LiNbO3-type MgO3Ti, ε_biax = -2% in the (0001) plane / HSE06 hybrid DFT / theoretical electronic band gap 5.18 eV [lab value: unstrained MgO3Ti (geikielite, R-3): band gap 3.7 eV]
Ga2MnO8Sb (Cmmm, No. 65) / r2SCAN meta-GGA / theoretical electronic band gap 0.00 eV
DyRu2Si2 (I4/mmm, No. 139) / r2SCAN meta-GGA / theoretical electronic band gap 0.00 eV
AgC2Cs (P4_2/mmc, No. 131) / evGW0@r2SCAN / theoretical electronic band gap 4.46 eV
AgAuS8V4 (Cm, No. 8) / DFT-LDA / theoretical electronic band gap 0.00 eV
As2BaLaPd2 (P-3m1, No. 164) / DFT (PBEsol) / theoretical electronic band gap 0.00 eV
AgAl3CoCu (I4/mmm, No. 139) / r2SCAN meta-GGA / theoretical electronic band gap 0.00 eV
C4H9Cl2F3O3PSSb (P21/c) / r2SCAN+D3(BJ)-ATM (remark: doubtful: the cell isn't fully relaxed) / theoretical electronic band gap 4.49 eV
MoNi8V (P4/m, No. 83), +1.6% [100] uniaxial strain / vdW-DF-C09 / theoretical electronic band gap 0.00 eV
GaHgSe2 (I4/mcm, No. 140), under 4 GPa / HSE06 hybrid DFT / theoretical electronic band gap 0.00 eV
BaS4Sr3 (P4/mmm, No. 123) / HSE06 hybrid DFT / theoretical electronic band gap 3.23 eV
C4H8N2O2Se (P-1) / DSH / theoretical electronic band gap 4.98 eV
Co2P (Fm-3m, No. 225) / HSE06 hybrid DFT / theoretical electronic band gap 0.00 eV
Ag2InS2Se (Cc, No. 9), ε_biax = +2% in the (001) plane / SOGGA / theoretical electronic band gap 0.00 eV
Mn2AlB2 MAB phase (Cmmm), -2.4% biaxial strain in the (100) plane / HISS / theoretical electronic band gap 0.00 eV [lab value: unstrained Mn2AlB2 (Cmmm): band gap 0 eV (metallic, no gap)]
GaSbSe (Cm, No. 8), under 4 GPa / DD-RSH-CAM / theoretical electronic band gap 1.30 eV
BiCrO3 (Pm-3m, No. 221), using the TiBiO3 cell parameters / DFT-LDA / theoretical electronic band gap 0.00 eV [lab value: unstrained BiCrO3 (monoclinic distorted perovskite, C2/c): band gap 1.4 eV (powder, soft X-ray emission and absorption)]
Al2GaInN3P (Imm2, No. 44) / TPSSh / theoretical electronic band gap 0.33 eV
I6MgSn2 (C2/m, No. 12) / M06-SX / theoretical electronic band gap 2.93 eV
C4Si2TiW (P3m1, No. 156), P3m1 site ordering, fraction of unlike pairs = 20% / HSE06 hybrid DFT / theoretical electronic band gap 0.00 eV
FGdS (P4/nmm, No. 129) / HSE06+SOC / theoretical electronic band gap 1.74 eV [lab value: band gap 2.53 eV (optical absorption edge)]
Mo2PtSe2Te4 (P-6m2, No. 187), ε_biax = -1% in the (0001) plane / HSE06 hybrid DFT / theoretical electronic band gap 0.00 eV
Sn3SiS4Se4 (P2/m), +1.5% biaxial strain in the (100) plane / PBE0 / theoretical electronic band gap 2.03 eV
Cu2In2MgS5 (Cc, No. 9) / HSE06 hybrid DFT / theoretical electronic band gap 1.40 eV
Ba2Cd2OSb2 (I4/mmm, No. 139), using the Ba2Sr2Sb2O cell parameters / DFT (PBEsol) / theoretical electronic band gap 0.00 eV
CrN4Ti3 (R-3m, No. 166) / HSE06 hybrid DFT / theoretical electronic band gap 0.00 eV
AlFe3 (I4/mmm, No. 139), ε_biax = -1% in the (001) plane / r2SCAN meta-GGA / theoretical electronic band gap 0.00 eV [lab value: unstrained AlFe3 (Fm-3m): band gap 0 eV (metallic, no gap)]
Cs2H6MnNa (P-3m1, No. 164), ε_biax = -3% in the (0001) plane / mBJ / theoretical electronic band gap 1.98 eV
Fe3Pt2Pd5 (P4/mmm) / PBEsol+SOC / theoretical electronic band gap 0.00 eV
S (Pnnm, No. 58), ε_biax = +2.4% in the (010) plane / GW (G0W0 from r2SCAN) / theoretical electronic band gap 3.77 eV [lab value: unstrained S (orthorhombic, Fddd): band gap 2.6 eV]
AsBr2ClSr3 (P4/mmm, No. 123) / revPBE0 / theoretical electronic band gap 3.09 eV
Ga2P2Sr (P6_3/mmc, No. 194) / r2SCAN meta-GGA / theoretical electronic band gap 0.37 eV